Within r2SCAN meta-GGA, a H interstitial in wurtzite indium nitride (space group P63mc, hexagonal) is found to have a binding energy of a single interstitial H atom of -0.79 eV, a volume occupied by a single inserted H atom of 11.9 Å^3 and a Δμ_tot of the cell upon incorporation of a single H atom of 0.00 μ_B. Within r2SCAN meta-GGA, a GdLiTe2(11-20) slab (space group P3m1, trigonal) is found to have a γ_surf of 0.51 J/m^2. The (111) surface of Hf3Ge (space group P42/n) was studied in r²SCAN+rVV10, where its vacuum work function equals 4.07 eV. Within a hybrid's calculation of manganese's light (HSE06 ΔSCF on r²SCAN+U's structure, scaled to measurement), zinc sulfate (space group F-43m, cubic) is found to have a luminescence energy of divalent manganese of 2.586 eV.